With r2SCAN, we obtain for Ga₂N₅Sc₂Y [R3̄m, rhombohedral] a cell volume per atom of 11 Å³ per atom.
Calculations on SeTe₂Zn₃ [P3m1, trigonal] (-2% (0001) biaxial strain) with r2SCAN yield a unit-cell parameter a of 4.130 Å, a unit-cell edge length c of 20.98 Å, a crystal density of 5.683 g/cc, a nearest-neighbor distance averaged over all atoms of 2.537 Å, a min. Te–1NN distance of 2.585 Å and a maximum distance from Te to its first-shell neighbors of 2.643 Å.
Calculations on ordered Cd₀.₅Zn₀.₅S [R3m, rhombohedral] with LDA yield a calculated electronic band gap of 1.1 eV.
Calculations on MgHgSe2 [P3m1] (-1.5% uniaxial strain along [1-100]) with PW91 yield a cell volume per atom of 29 Å³ per atom.
With PBEsol, we obtain for O₆Pb₂SnTi [P4/mmm, tetragonal] (remark: doubtful) an average electron effective mass of 0.71 m0.
With PBE, we obtain for PtSiTi [F4̄3m, cubic] a calculated direct band gap of 1.738 eV.
Calculations on magnesium metasilicate ilmenite with LDA yield a unit-cell parameter a of 4.713 Å, a unit-cell edge length c of 13.43 Å, a crystal density of 3.871 g/cc and a nearest-neighbor distance averaged over all atoms of 1.804 Å. When it is measured, a = 4.728, c = 13.558 Å (single crystal, single-crystal X-ray diffraction) and the density is 3.807 g/cm³ (ilmenite, 298 K).
With PBEsol, we obtain for ilmenite-type zinc metasilicate [R3̄, rhombohedral] a relative energy E_rel (reference: Cm structure) of -203.0 meV per atom.
Calculations on FeK₂O₃Rb [C2/m, monoclinic] with PBE+U yield a formation energy of -1.6 eV atom⁻¹.
Calculations on SSe₂Te₃Zn₆ [P3m1, trigonal] with Stillinger-Weber (force field) yield a C44 of 27.58 GPa, an isotropic Poisson ratio (VRH) of 0.322, a polycrystalline P-wave velocity of 4.913 km s⁻¹, a S-wave velocity of the polycrystalline material of 2.518 km s⁻¹ and a θ_D from elastic constants of 286.6 K.
With SevenNet-l3i5 (machine-learned potential), we obtain for CdMg₂O₄Zn [P4/mmm, tetragonal] (remark: without LO-TO splitting) a highest-frequency Γ mode without LO–TO splitting of 533 cm^-1.
With PBE, we obtain for lead metasilicate [Pm3̄m, cubic] (+1.6% (111) biaxial strain) a hole effective mass m_h* harmonically averaged over directions of 0.516 m0, an E(ε) − E(0) of 7.726 meV per atom and an average in-plane normal stress (+ tensile, − compressive) of 7.533 GPa.
Calculations on Au3Zn [Pm-3m] with PET-OMAD-S (machine-learned potential) yield a cell volume per atom of 16 Å³ per atom. As measured, Au3Zn (Cmce) has a volume of 16.26 Å³/atom (diffraction).
Calculations on EuSr [Cmmm, orthorhombic] with PBEsol yield a maximum distance from Sr to its first-shell neighbors of 3.883 Å.
With MACE-MPA-0 (machine-learned potential), we obtain for BaCaHfZrO6 [Pmmm] a cell volume per atom of 15 Å³ per atom.
Calculations on alpha-sodium molybdate (ε_[001] = +1%, uniaxial) with PBEsol+U yield a hole effective mass m_h* harmonically averaged over directions of 5.845 m0, an E(ε) − E(0) of 0.243 meV per atom and a uniaxial stress σ (positive in tension) of 0.825 GPa.
Calculations on BiSb₂Se₃ [P3m1, trigonal] (same cell size and shape as BiSb₂Te₃) with revPBE+D3(BJ) (remark: doubtful) yield an electronic density of states near the Fermi level (within about 0.4 eV) of 0.143 states/eV per atom.
With rev-vdW-DF2, we obtain for silver arsenide [Pmm2, orthorhombic] (+2% (001) biaxial strain) a cell volume per atom of 18 Å³ per atom.
With PBEsol, we obtain for NbO₄V [Cmmm, orthorhombic] (+3% (010) biaxial strain, out-of-plane dimension fixed) a net magnetization of 0.3 μB/atom.
With LDA, we obtain for Al₂C₄Ta₅Ti [P3m1, trigonal] (ε_[112̄0] = -2.4%, uniaxial) a strain averaged over the two transverse directions of 0.575 %.
With PBEsol, we obtain for ordered GaP₀.₂₅Sb₀.₇₅ [P4̄m2, tetragonal] (remark: doubtful: the gap is so narrow that the bands may be crossed or inverted) a calculated direct band gap of 0.047 eV.
With HSE06, we obtain for a 2D sheet of GeS₂Se₂Sn a valence band maximum below the vacuum level of 6.5 eV.
Calculations on GeP₂Pb [P3m1, trigonal] (-2.4% (0001) biaxial strain) with r2SCAN+D3(BJ) yield a strain along the (0001) plane normal of 0.742 %.
With PET-MAD-S 1.6+D3(BJ) (machine-learned potential), we obtain for CdCl₆Cs₂Pb [P4/mmm, tetragonal] (+1% (001) biaxial strain) an E(ε) − E(0) of 1.250 meV per atom and an average in-plane normal stress (+ tensile, − compressive) of 0.601 GPa.